Calculated properties

* pyrochlore Mn2O7Y2, spins ferromagnetic: TPSS calculated band gap 1.5 eV
* zinc-blende GaP (space group F-43m), +2% uniaxial strain along [110]: LDA calculated band gap 1.3 eV [expt.: GaP (F-43m): band gap = 2.24 eV (p-type)]
* trigonal Mo2S3Se (space group P3m1), +3% biaxial strain in the (0001) plane: GW (G₀W₀@LDA) (remark: doubtful) calculated band gap 0.7 eV [expt.: Mo2S3Se (alloy, P63/mmc): optical gap = 1.79 eV (1 layer, photoluminescence)]
* monoclinic indium aluminum arsenide (In2AlAs3) (space group Cc), +2% biaxial strain in the (010) plane, other dimensions held: HSE06@PBE calculated band gap 0.7 eV
* zinc-blende CdTe (space group F-43m), +1.2% uniaxial strain along [110]: PBE0 calculated band gap 1.9 eV [expt.: unstrained CdTe (F-43m): band gap = 1.5 eV (bulk)]
* cubic CTi2, -2% biaxial strain in the (001) plane: PBE calculated band gap 0.0 eV
* monoclinic Mg3SSe7Zn5 (space group Pm), +1.5% biaxial strain in the (010) plane: PBE0@PBE calculated band gap 3.1 eV
* orthorhombic hafnium zirconium oxide (HfZr3O8) (space group Amm2): PBE calculated band gap 4.2 eV